First-principles data

Task: estimate the WC result for tetragonal K2MgH4 in I4/mmm, tetragonal.
Answer: E_form -0.3 eV per atom

Task: estimate the GGA-PBEsol result for hexagonal Al2C in P63/mmc, hexagonal.
Answer: E_form 0.0 eV per atom

Q: What does rSCAN give for AgTaF6 in P42/mcm (remark: doubtful: it includes the strain energy of another functional's geometry)?
A: The E_form is -3.0 eV per atom.

Q: What does SCAN+rVV10 give for V3MoSi2Ge2 in Pmm2?
A: The E_form is -0.2 eV per atom.

Q: What does DFT-LDA give for monoclinic Sr2YAgSe4 in P2/m, monoclinic (remark: doubtful: it includes the strain energy of another functional's geometry)?
A: The E_form is -1.6 eV per atom.

Q: What does DFT-LDA give for trigonal ZrSn3S4Se4 in P3m1, trigonal (remark: doubtful: it includes the strain energy of another functional's geometry)?
A: The E_form is -0.7 eV per atom.

Task: estimate the r2SCAN meta-GGA result for monoclinic BaPb2O3 in C2/c, monoclinic.
Answer: E_form -1.8 eV per atom

Q: What does r2SCAN+D4 give for orthorhombic Rb2K3NaO2Te in Pmm2, orthorhombic (remark: doubtful: it includes the strain energy of another functional's geometry)?
A: The E_form is -1.2 eV per atom.

Task: estimate the r2SCAN meta-GGA result for rhombohedral MnAuF6 in R-3, rhombohedral.
Answer: E_form -2.0 eV per atom

Task: estimate the GGA-PBEsol result for tetragonal LiZn2ScSe4 in I-42m, tetragonal.
Answer: E_form -1.0 eV per atom

Task: estimate the SevenNet-0 (machine-learned potential) result for tetragonal GaB2N2P in I-4m2, tetragonal (remark: doubtful: it relaxed to a cell whose proportions differ from the given one's by over 8%).
Answer: E_form -0.3 eV per atom

Task: estimate the r2SCAN meta-GGA result for CuAu5As2 in I4/mmm.
Answer: E_form 0.4 eV per atom

Task: estimate the rVV10 result for ZrWPtS6 in P3m1.
Answer: E_form -0.9 eV per atom

Task: estimate the optB86b-vdW result for tetragonal CdPt5As in P4/mmm, tetragonal.
Answer: E_form -0.2 eV per atom

Task: estimate the r2SCAN-L result for hexagonal Sc4InSiC2 in P-6m2, hexagonal.
Answer: E_form -0.7 eV per atom

Q: What does HSE06 hybrid DFT give for rhombohedral ordered AlAs0.75Sb0.25 in R3m, rhombohedral?
A: The E_form is -0.5 eV per atom.

Task: estimate the PBEsol+SOC result for orthorhombic Sc2AlN3 in Pmmm, orthorhombic (remark: doubtful: it includes the strain energy of another functional's geometry).
Answer: E_form -1.7 eV per atom

Task: estimate the GGA-PBEsol result for trigonal SrCa2Sb2 in P-3m1, trigonal.
Answer: E_form -1.0 eV per atom

Q: What does HSE06 hybrid DFT give for triclinic Na2YLiI5Br in P1, triclinic?
A: The E_form is -1.6 eV per atom.

Task: estimate the MS-PBEl result for Ti2Pt2NiCuAl2 in P-4m2.
Answer: E_form -0.8 eV per atom

Q: What does GGA-PBEsol give for cubic HfPdAgCd in F-43m, cubic?
A: The E_form is -0.3 eV per atom.

Q: What does MACE-MPA-0 (machine-learned potential) give for rhombohedral Hf2V3Cr in R-3m, rhombohedral (remark: doubtful: it relaxed to a cell whose proportions differ from the given one's by over 8%)?
A: The E_form is 0.0 eV per atom.

Task: estimate the HSE06 hybrid DFT result for rhombohedral LaScSbTe in R3m, rhombohedral.
Answer: E_form -1.5 eV per atom

Task: estimate the WC result for triclinic CuAgIn2S2Se2 in P1, triclinic (remark: doubtful: it includes the strain energy of another functional's geometry).
Answer: E_form -0.4 eV per atom

Q: What does r2SCAN meta-GGA give for monoclinic In3AlP2Sb2 in Pm, monoclinic?
A: The E_form is -0.3 eV per atom.

Q: What does r2SCAN+rVV10 give for monoclinic YPb2NbO6 in C2/m, monoclinic?
A: The E_form is -2.6 eV per atom.

Task: estimate the RPA@r2SCAN result for Sc2H2ClBr3 in P3m1.
Answer: E_form -1.6 eV per atom

Q: What does HSE06 hybrid DFT give for KAlGeO4 in I-4?
A: The E_form is -2.4 eV per atom.

Q: What does optB86b-vdW give for LaYPt2 in Amm2 (remark: doubtful: it includes the strain energy of another functional's geometry)?
A: The E_form is -1.2 eV per atom.

Q: What does DFT-LDA give for rhombohedral indium monotelluride (InTe) in R-3m, rhombohedral (remark: doubtful: it includes the strain energy of another functional's geometry)?
A: The E_form is -0.3 eV per atom.
In experiments on InTe (I4/mcm), the formation enthalpy is -71.2 kJ/mol (298.15 K, direct synthesis in a calorimetric bomb).

Q: What does PET-OMAD-S+D3(BJ) (machine-learned potential) give for rhombohedral CdHgZn5S7 in R3m, rhombohedral?
A: The E_form is -0.7 eV per atom.

Q: What does GGA-PBEsol give for cubic K2GeH6 in Fm-3m, cubic?
A: The E_form is -0.1 eV per atom.